Computed values

We ran r²SCAN on CsH2PO4 (P21/m) and found that its a-axis lattice constant is 4.918 Å, its lattice parameter b is 6.294 Å, its lattice parameter c is 7.882 Å, its mass density is 3.287 g/cm^3, its average nearest-neighbor distance ⟨dNN⟩ is 1.468 Å and its β (conventional cell) is 107.8 °. Experiment gives it a = 7.912, b = 6.383, c = 4.88 Å (X-ray diffraction, on the paper's own axes) and a density of 3.304 g/cm³ (298 K).

When Ag12Sn3Sb (Pmm2) (uniaxial strain ∥ [100]: +0.5%) is calculated with GGA-PBEsol, the a-axis lattice constant is 4.777 Å, the lattice parameter b is 5.958 Å, the lattice parameter c is 10.28 Å, the mass density is 10.06 g/cm^3, the average nearest-neighbor distance ⟨dNN⟩ is 2.920 Å and the shortest bond length from Sb to its first coordination sphere is 2.956 Å.

When ordered MoSSe0.5Te0.5 (P3m1) (under biaxial strain of -0.5% in the (0001) plane) is calculated with rVV10, the a-axis lattice constant is 3.326 Å, the lattice parameter c is 13.11 Å, the mass density is 6.115 g/cm^3, the average nearest-neighbor distance ⟨dNN⟩ is 2.518 Å, the shortest bond length from Se to its first coordination sphere is 2.570 Å and the first-shell Se bond distance (max.) is 2.570 Å.

When ordered Mn3Sn0.5Ge0.5C (P4/mmm) (uniaxial strain ∥ [001]: +3%) is calculated with GGA-PBE, the a-axis lattice constant is 3.829 Å, the lattice parameter c is 7.931 Å, the mass density is 7.782 g/cm^3, the average nearest-neighbor distance ⟨dNN⟩ is 2.084 Å, the shortest bond length from Sn to its first coordination sphere is 2.708 Å and the first-shell Sn bond distance (max.) is 2.867 Å.

When TaMo3Se8 (Imm2) (under biaxial strain of -0.5% in the (010) plane) is calculated with PBE+D3(BJ), the a-axis lattice constant is 3.302 Å, the lattice parameter b is 25.26 Å, the lattice parameter c is 5.723 Å, the mass density is 7.658 g/cm^3, the average nearest-neighbor distance ⟨dNN⟩ is 2.537 Å and the shortest bond length from Ta to its first coordination sphere is 2.563 Å.

When LuInScAlO6 (R3) is calculated with r²SCAN, the a-axis lattice constant is 5.350 Å, the lattice parameter c is 13.96 Å, the mass density is 6.590 g/cm^3 and the average nearest-neighbor distance ⟨dNN⟩ is 1.997 Å.

When Li2MgSb2O7 (I4/mmm) (6 GPa) is calculated with GGA-PBE, the a-axis lattice constant is 3.892 Å, the lattice parameter c is 17.71 Å, the mass density is 4.875 g/cm^3, the average nearest-neighbor distance ⟨dNN⟩ is 2.010 Å, the shortest bond length from O to its first coordination sphere is 1.921 Å and the first-shell O bond distance (max.) is 2.022 Å.

When ordered Ba0.5Sr0.5ZrO3 (Imm2) (8 GPa) is calculated with r²SCAN, the a-axis lattice constant is 5.797 Å, the lattice parameter b is 8.153 Å, the lattice parameter c is 5.832 Å, the mass density is 6.065 g/cm^3, the average nearest-neighbor distance ⟨dNN⟩ is 2.169 Å and the shortest bond length from Sr to its first coordination sphere is 2.514 Å.

When L12 Ag3In is calculated with GGA-PBE, the a-axis lattice constant is 4.237 Å, the mass density is 9.573 g/cm^3 and the average nearest-neighbor distance ⟨dNN⟩ is 2.996 Å. In the lab, it shows a = 4.144 Å (diffraction).

When NaSc2AuO4 (C2/m) (uniaxial strain ∥ [100]: -1.6%) is calculated with GGA-PBE, the a-axis lattice constant is 12.51 Å, the lattice parameter b is 3.266 Å, the lattice parameter c is 5.618 Å, the mass density is 5.441 g/cm^3, the average nearest-neighbor distance ⟨dNN⟩ is 2.071 Å and the shortest bond length from Sc to its first coordination sphere is 2.086 Å.

We ran GGA-PBE on HfZr2Ti2N5 (C2/m) (+2% biaxial strain in the (001) plane) and found that its a-axis lattice constant is 10.16 Å, its lattice parameter b is 4.564 Å, its lattice parameter c is 7.062 Å, its mass density is 7.646 g/cm^3, its average nearest-neighbor distance ⟨dNN⟩ is 2.193 Å and its shortest bond length from N to its first coordination sphere is 2.159 Å.

When ordered Sn0.25Ge0.75 (R3m) (uniaxial strain ∥ [0001]: -2%) is calculated with GGA-PBEsol, the a-axis lattice constant is 4.191 Å, the lattice parameter c is 20.08 Å, the mass density is 5.488 g/cm^3, the average nearest-neighbor distance ⟨dNN⟩ is 2.497 Å, the shortest bond length from Sn to its first coordination sphere is 2.587 Å and the first-shell Sn bond distance (max.) is 2.618 Å.

We ran GGA-PBE on Nb3Si3C4Ge2 (P3m1) (20 GPa) and found that its a-axis lattice constant is 3.048 Å, its lattice parameter c is 19.40 Å, its mass density is 5.917 g/cm^3, its average nearest-neighbor distance ⟨dNN⟩ is 2.015 Å and its Nb-site bond length averaged over the 4 nearest neighbours is 2.231 Å.

When RbLi7Mn2O6 (C2/m) is calculated with PBE+U, the a-axis lattice constant is 10.49 Å, the lattice parameter b is 3.588 Å, the lattice parameter c is 10.45 Å and the β (conventional cell) is 94.50 °.

We ran GGA-PBE on CsRbHfF6 (P3m1) (uniaxial strain ∥ [11-20]: +2%) and found that its a-axis lattice constant is 6.384 Å, its lattice parameter c is 5.048 Å, its mass density is 4.699 g/cm^3, its average nearest-neighbor distance ⟨dNN⟩ is 2.248 Å, its shortest bond length from F to its first coordination sphere is 2.016 Å and its first-shell F bond distance (max.) is 2.024 Å.

We ran PBE+D3(BJ) on InAl5N3As3 (P3m1) (4 GPa) and found that its a-axis lattice constant is 3.211 Å, its lattice parameter c is 20.85 Å, its mass density is 4.607 g/cm^3, its average nearest-neighbor distance ⟨dNN⟩ is 2.068 Å, its shortest bond length from Al to its first coordination sphere is 1.834 Å and its first-shell Al bond distance (max.) is 1.964 Å.

We ran GGA-PBEsol on ordered HgS0.2Se0.8 (R3m) (uniaxial strain ∥ [0001]: -1%) and found that its a-axis lattice constant is 4.322 Å, its lattice parameter c is 52.28 Å, its mass density is 7.956 g/cm^3, its average nearest-neighbor distance ⟨dNN⟩ is 2.623 Å, its shortest bond length from Se to its first coordination sphere is 2.648 Å and its first-shell Se bond distance (max.) is 2.664 Å.

We ran GGA-PBE on a free-standing 2D crystal of Pt3Te2 and found that its a-axis lattice constant is 3.589 Å, its average nearest-neighbor distance ⟨dNN⟩ is 2.658 Å, its thickness excluding van der Waals radii is 5.181 Å, its shortest bond length from Te to its first coordination sphere is 2.590 Å and its first-shell Te bond distance (max.) is 2.760 Å.

We ran GGA-PBEsol on Pb3ZrTi2O9 (Pmm2) (under biaxial strain of -1% in the (001) plane) and found that its a-axis lattice constant is 3.918 Å, its lattice parameter b is 11.65 Å, its lattice parameter c is 4.387 Å, its mass density is 7.898 g/cm^3, its average nearest-neighbor distance ⟨dNN⟩ is 2.011 Å and its shortest bond length from Ti to its first coordination sphere is 1.752 Å.

We ran GGA-PBEsol on Hf3Nb2Mo3N8 (Pm) (uniaxial strain ∥ [100]: +3%) and found that its a-axis lattice constant is 5.206 Å, its lattice parameter b is 2.915 Å, its lattice parameter c is 11.42 Å, its mass density is 10.74 g/cm^3, its average nearest-neighbor distance ⟨dNN⟩ is 2.204 Å and its shortest bond length from Hf to its first coordination sphere is 2.228 Å.

When InGa2P3 (Cmc21) (uniaxial strain ∥ [100]: +2%) is calculated with GGA-PBE, the a-axis lattice constant is 4.057 Å, the lattice parameter b is 20.63 Å, the lattice parameter c is 6.546 Å, the mass density is 4.210 g/cm^3, the average nearest-neighbor distance ⟨dNN⟩ is 2.415 Å and the shortest bond length from Ga to its first coordination sphere is 2.377 Å.

We ran GGA-PBE on TaCuS2 (P63mc) (+3% biaxial strain in the (0001) plane) and found that its a-axis lattice constant is 3.477 Å, its lattice parameter c is 13.08 Å, its mass density is 7.481 g/cm^3, its average nearest-neighbor distance ⟨dNN⟩ is 2.324 Å, its shortest bond length from S to its first coordination sphere is 2.212 Å and its first-shell S bond distance (max.) is 2.552 Å.

When GaBNAs (P3m1) (1.5 GPa) is calculated with rev-vdW-DF2, the a-axis lattice constant is 2.647 Å, the lattice parameter c is 9.054 Å, the mass density is 5.122 g/cm^3, the average nearest-neighbor distance ⟨dNN⟩ is 2.088 Å, the shortest bond length from Ga to its first coordination sphere is 2.647 Å and the first-shell Ga bond distance (max.) is 2.896 Å.

When WMoN2 (Pmm2) (-1% biaxial strain in the (100) plane) is calculated with GGA-PBE, the a-axis lattice constant is 2.888 Å, the lattice parameter b is 2.848 Å, the lattice parameter c is 4.931 Å, the mass density is 12.60 g/cm^3, the average nearest-neighbor distance ⟨dNN⟩ is 2.166 Å and the shortest bond length from N to its first coordination sphere is 2.145 Å.